{"compound": "Na5InS4", "space_group": "P2_1/m", "method": "HSE06", "calculated min. direct gap [eV]": 3.07}
{"compound": "TmMoO4", "space_group": "I41/amd", "method": "HSE06", "remark": "4f levels left out", "calculated min. direct gap [eV]": 1.49}
{"compound": "BaYAgTe3", "space_group": "Cmcm", "method": "HSE06", "calculated min. direct gap [eV]": 1.69, "bandgap calculated with spin–orbit coupling (SOC) [eV]": 1.13, "calculated density [g/cm3]": 6.09, "ΔE vs. competing phases [meV atom⁻¹]": -26}
{"compound": "SrCuScS3", "space_group": "Cmcm", "method": "HSE06", "calculated min. direct gap [eV]": 2.12, "bandgap calculated with spin–orbit coupling (SOC) [eV]": 1.88, "experiment": "band gap 2.24 eV (powder, diffuse reflectance)"}
{"compound": "Cd2OS", "space_group": "Pna2_1", "method": "HSE06", "calculated min. direct gap [eV]": 1.63, "calculated density [g/cm3]": 5.58, "ΔE vs. competing phases [meV atom⁻¹]": 28}
{"compound": "CsPrCdTe3", "space_group": "Cmcm", "method": "HSE06", "remark": "4f levels left out", "calculated min. direct gap [eV]": 2.22}
{"compound": "Ag2V2O7", "space_group": "C2/c", "method": "r2SCAN+U", "calculated min. direct gap [eV]": 0.66}
{"compound": "Ca5Te4S", "space_group": "I-4m2", "method": "HSEsol", "calculated min. direct gap [eV]": 3.48, "bandgap calculated with spin–orbit coupling (SOC) [eV]": 3.33, "calculated density [g/cm3]": 3.30, "ΔE vs. competing phases [meV atom⁻¹]": 288}